Compound	Symmetry	Theory	Atomic volume [Å³/atom]	measured
PtAlO4	I41md	PBE0	10	-
ScMn2Al5	I4/mmm	DFT-r2SCAN	15	-
Sr2N	R-3m	DFT-r2SCAN	30	-
ThRu₃Si₂	P6/mmm	DFT-r2SCAN	16	-
Ag2GaBO4	I-4	r2SCAN+rVV10	11	-
LuAlB4	Pbam	DFT-r2SCAN	10	volume 9.80 Å³/atom (diffraction)
ScAsTe	Pnma	r2SCAN+rVV10	22	-
Ca₂Ga	C2/m	optB86b-vdW	32	-
Er₃Tl	Pnma	DFT-r2SCAN	30	-
Mg₂Ga₅	I4/mmm	DFT-r2SCAN	18	-
LaZnSn	P6₃/mmc	DFT-r2SCAN	26	-
Cu₃GeS₄	I4̄2m	DFT-r2SCAN	18	Cu3GeS4 (C2/c): volume 28.57 Å³/atom (296 K, diffraction)
KNO3	R3m	rev-vdW-DF2	15	volume 15.04 Å³/atom (123 K, diffraction)
MgCu2-type YFe₂	-	DFT-r2SCAN	17	-
Th2N2S	P-3m1	r2SCANh	19	-
Y₃Te₄	C2/m	r2SCAN+rVV10	33	-
germanium monoselenide (GeSe)	Cmcm	r2SCAN+rVV10	23	GeSe (Pnma): volume 22.57 Å³/atom (diffraction)
Cu₂GeTeSe₂	Cmc2₁	HSE06+D3	22	-
M'-type lutetium tantalate	-	DFT-r2SCAN	12	volume 11.92 Å³/atom (diffraction)
TlHfSe2	R-3m	r2SCAN+rVV10	26	-
Y4NiS3	R-3m	DFT-r2SCAN	22	-
ZnAlSbTe	R3m	HSEsol	28	-
CaRhAs₂	Pnma	DFT-r2SCAN	20	-
Zn₄BeS₅	I4̄m2	r2SCAN+rVV10	18	-